Computed values

CoAl2 (I4/mmm) by MS-B86bl → volume per atom 13 A^3/atom
V$_{4}$MnRu (P4/mmm) by PET-MAD-S 1.6 (machine-learned potential) → volume per atom 13 A^3/atom
Fe3PtPdNi7 (Fmmm), Fmmm order with 80% unlike pairs by r2SCAN → volume per atom 12 A^3/atom
CaC2 (I4/mmm), at 2 GPa by PET-OMAD-S (machine-learned potential) → volume per atom 15 A^3/atom; vs measured: CaC2 (P-1) at ambient pressure: volume 16.32 Å³/atom (diffraction)